DFT results

- BaIn2 [P4/nmm]: GGA-PBEsol (remark: doubtful) elastic stiffness constant C44 14.45 GPa, Poisson's ratio (Voigt–Reuss–Hill average) 0.231, longitudinal sound speed in the polycrystalline material 2.911 km/s, S-wave velocity of the polycrystalline material 1.721 km/s, Debye temperature derived from elastic moduli 176.6 K
- InMnO3 [P63/mmc], spins alternating (0001) planes: r2SCAN meta-GGA (remark: doubtful: it includes the strain energy of another functional's geometry) energy difference ΔE with respect to the ferromagnetically initialised state 7.06 meV per Mn atom
- rhombohedral ZrV₃C₄ [R3̄m, #166]: PET-MAD-S 1.6 (machine-learned potential) formation energy per atom -0.64 eV/atom
- In2AlN3 [Cmc21], +1% biaxial strain in the (001) plane: GGA-PBE a-axis length 3.435 angstrom, lattice parameter b 18.09 angstrom, c-axis length 5.474 angstrom, crystal density 5.832 g/cm^3, average nearest-neighbor distance 2.048 angstrom, shortest Al–X distance (X in the first shell) 1.912 angstrom
- monoclinic ZrHfGe₂Si₂ [C2, #5], -1.5% [001] uniaxial strain: GGA-PBEsol mean density of states in a window of roughly ±0.2 eV centred on EF 0.308 states/eV per atom, energy relative to the unstrained structure 3.589 meV/atom, σ (uniaxial, tension positive) -4.479 GPa
- Fe2ZrSi2 [I4/mmm]: GGA-PBEsol volume 13.4 Å³/atom
- rhombohedral LuTeF [R3̄m, #166]: GGA-PBEsol (remark: doubtful: the gap is so narrow that the bands may be inverted) electron band mass 0.34 m0
- wurtzite AlSb [P63mc], started as wurtzite: GGA-PBE volume 30.1 Å³/atom [experimental value: AlSb (F-43m): volume = 28.86 Å³/atom (diffraction)]
- ScSbO4 [I-4]: SevenNet-l3i5 (machine-learned potential) incompressibility 19 GPa
- T1-phase sodium niobate [Cmcm, #63]: HSE06@PBE computed E_gap 3.62 eV [experimental value: NaNbO3 (Pbcm): band gap = 3.4 eV (photoconductivity)]
- SnPt2Se3S3, sheet: PBE+D3(BJ) (remark: doubtful) ionization energy 5.62 eV
- rhombohedral Sn₂PbSi [R3m, #160]: rSCAN mean density of states in a window of roughly ±0.2 eV centred on EF 0.092 states/eV per atom
- gallium nitride, +1% [0001] uniaxial strain: HSE06@PBE computed lowest direct bandgap 3.110 eV [experimental value: unstrained GaN (wurtzite, P63mc): band gap = 3.4 eV (optical)]
- MnAl2Te4 [Fmm2], -1.6% biaxial strain in the (001) plane: GGA-PBE (remark: doubtful) directionally averaged hole effective mass (harmonic mean) 0.349 m0
- rhombohedral ordered Sc₀.₆In₀.₄N [R3̄m, #166]: GGA-PBEsol (remark: doubtful: the differences between the cells may be largely numerical noise or rounding) directionally averaged hole effective mass (harmonic mean) 0.399 m0
- trigonal HfSSe [P3m1, #156]: DFT-LDA elastic stiffness constant C13 9.04 GPa, elastic stiffness constant C33 46.87 GPa, elastic stiffness constant C44 13.31 GPa, Poisson's ratio (Voigt–Reuss–Hill average) 0.212